Computed values

r²SCANh gives CdCu4MgS8Sn2 (P-42m, No. 111) a theoretical smallest direct gap of 1.142 eV.

HSE06@PBE gives GeO6Si2 (C222, No. 21) (at 5 GPa) a theoretical smallest direct gap of 6.756 eV.

RPBE gives AlInSb2 (R3m, No. 160) (-3% uniaxial strain along [0001]) a theoretical smallest direct gap of 0.493 eV.

PBE0 gives 2H-copper indium oxide (P6_3/mmc, No. 194) a theoretical smallest direct gap of 3.168 eV.

DFT-PBE gives Hf3O8Ti (P-43m, No. 215) a theoretical smallest direct gap of 3.533 eV.

DFT (LDA) gives MnPS3 (C2/m) (+0.75% uniaxial strain along [010]) a theoretical smallest direct gap of 1.168 eV. Experimentally, unstrained MnPS3 (layered MPS3 structure, C2/m) has a band gap of 2.94 eV (5 K, optical).

DFT-PBE predicts that Br2GeI2Sn (R3m, No. 160) (+1.2% uniaxial strain along [1-100]) has a theoretical smallest direct gap of 1.781 eV.

DFT-PBEsol gives CsGeH6Na (F-43m, No. 216) a theoretical smallest direct gap of 1.053 eV.